{"compound": "W-Mo compound W7Mo", "space_group": "Im-3m, #229", "method": "r2SCAN", "magnetic moment [μB/atom]": 0.00}
{"compound": "Zn2SiSe4", "space_group": "I-42m, #121", "method": "r2SCAN+rVV10", "D_calc [g/cm^3]": 4.79, "energy relative to competing phases [meV per atom]": 5, "cohesive energy [eV per atom]": 3.40}
{"compound": "La5Ni4Cu2In11", "space_group": "Cmmm", "method": "r2SCAN", "theoretical bandgap [eV]": 0.00}
{"compound": "Sr-Hg compound Sr5Hg2", "space_group": "C2/c, #15", "method": "PBEsol", "ΔEf [eV per atom]": -0.34}
{"compound": "potassium gold iodide K5AuI4", "space_group": "I4/mmm, #139", "method": "strained cells' levels (r2SCAN, without spin-orbit coupling)", "DP constant for holes [eV]": 1.2}
{"compound": "AgZnGaTe3", "space_group": "I-42d", "system": "temperature: 300", "method": "r2SCAN+rVV10", "maximum directional lattice thermal conductivity at 300 K from the Boltzmann transport equation with r2SCAN [W/(m·K)]": 2.70, "isotopically pure average lattice thermal conductivity at 300 K (r2SCAN, BTE) [W/(m·K)]": 2.51, "relative weight of four-phonon processes in the scattering of heat-conducting phonons at 300 K (r2SCAN Boltzmann transport) [%]": 18.0, "MFP below which phonons contribute 50% of κ_lat at 300 K (r²SCAN, BTE) [nm]": 117.2, "r2SCAN-BTE κl ∥ a at 300 K [W/(m·K)]": 2.70, "BTE-calculated b-direction phonon thermal conductivity κph at 300 K in r2SCAN [W/(m·K)]": 2.70}
{"compound": "lead gallium oxide PbGa4O8", "space_group": "C2/m, #12", "method": "Boltzmann equation in the hybrid HSE06", "proportion of κ_lat carried by interband phonon tunnelling at 300 K in HSE06 [%]": 4.14, "max-to-min anisotropy ratio of the phonon thermal conductivity at 300 K from HSE06 BTE calculations": 2.19, "phonon thermal conductivity κph in the direction where it is lowest, from the Boltzmann equation with HSE06 at 300 K [W/(m·K)]": 5.76, "mean relative phonon linewidth at 300 K (HSE06) [%]": 1.8, "average κL at 300 K (HSE06, BTE) [W/(m·K)]": 8.84}
{"compound": "Sc-Zr-Os compound ScZrOs2", "space_group": "Fm-3m, #225", "method": "PBEsol", "electron-phonon resistivity ρe-ph at 300 K in the lowest-resistivity direction (SOC included) [micro-ohm cm]": 8.50, "anisotropy of the resistivity tensor (largest/smallest eigenvalue) with spin-orbit effects": 1.00, "ρph(77 K) from Ziman's formula (SOC included) [micro-ohm cm]": 1.26, "phonon-limited (1/ρ)(dρ/dT) at T = 300 K (with SOC) [% per K]": 0.367, "Drude electron collision time at 300 K with spin-orbit effects included [fs]": 17.6, "unscreened plasma energy ħω_p (PBEsol, spin-orbit interaction included) [eV]": 5.71}
{"compound": "Lu2Co3Al", "space_group": "R-3m", "method": "r2SCAN", "remark": "the magnetic order is undecided", "maximum on-site magnetic moment [μB]": 1.61, "spontaneous magnetization [T]": 0.48, "absolute spin polarisation at the Fermi level [%]": 28, "energy change from FM to the most stable non-FM ordering [meV per magnetic atom]": 2}
{"compound": "Rh-Sn compound RhSn2", "space_group": "I4/mcm, #140", "experiment": "volume 19.25 Å³/atom (diffraction)", "method": "r2SCAN", "volume per atom [Å³/atom]": 19.8}
{"compound": "Pd-Cu compound Pd4Cu3", "space_group": "C2/m, #12", "method": "r2SCAN", "volume per atom [Å³/atom]": 13.6}
{"compound": "praseodymium gold telluride PrAuTe2", "space_group": "Pbcm, #57", "method": "r2SCAN+rVV10", "ΔEf [eV per atom]": -1.11}
{"compound": "scandium zinc telluride Sc6ZnTe2", "space_group": "P-62m, #189", "system": "gap: HSE06", "method": "Meep, on r2SCAN", "two-pitch best-focus delta of the mask [nm]": 6.8, "photomask dense-line image contrast [%]": 96.0}
{"compound": "Ho6BeS5", "space_group": "C2/m", "system": "(11-1) surface", "method": "r2SCAN", "specific surface energy [J m⁻²]": 1.09}
{"compound": "Ti5C4N", "space_group": "R-3m", "method": "r2SCAN+rVV10", "K0 [GPa]": 273}
{"compound": "scandium copper germanide Sc3CuGe3", "space_group": "C2/m, #12", "method": "r2SCAN", "D_calc [g/cm^3]": 5.52, "energy relative to competing phases [meV per atom]": 32, "cohesive energy [eV per atom]": 4.73, "total DOS at the Fermi energy [per eV per atom]": 0.46}
{"compound": "zirconium gallium nitride Zr4GaN2", "space_group": "Cmcm, #63", "method": "r2SCAN", "minimum over directions of the r2SCAN phonon-limited resistivity ρ at 300 K [micro-ohm cm]": 20.03}
{"compound": "sodium tantalum nitride NaTaN2", "space_group": "R-3m, #166", "method": "HSE06", "theoretical smallest direct gap [eV]": 2.93}
{"compound": "MgMnO3 ilmenite", "method": "r2SCAN", "D_calc [g/cm^3]": 4.39, "energy relative to competing phases [meV per atom]": -6, "cohesive energy [eV per atom]": 5.15}
{"compound": "titanium carbide Ti8C5", "space_group": "R-3m, #166", "method": "PBEsol", "K0 [GPa]": 182}
{"compound": "magnesium zinc selenide Mg4ZnSe5", "space_group": "Cmc2_1, #36", "method": "r2SCAN", "D_calc [g/cm^3]": 3.63, "energy relative to competing phases [meV per atom]": 7, "cohesive energy [eV per atom]": 3.44}
{"compound": "strontium bismuth oxide Sr3Bi2O", "space_group": "Cmcm, #63", "method": "r2SCAN+rVV10", "K0 [GPa]": 39}
{"compound": "Zr3NbC4", "space_group": "R-3m", "method": "phonons alone in r2SCAN, at 300 K", "electron mean free path λ at 300 K (r2SCAN, with any SOC correction) [nm]": 4.8, "ρph(300 K) from r2SCAN with any SOC correction [micro-ohm cm]": 36.96}
{"compound": "Tm2O2S", "space_group": "P-3m1", "experiment": "volume 15.83 Å³/atom (diffraction)", "method": "HSE06", "volume per atom [Å³/atom]": 15.5}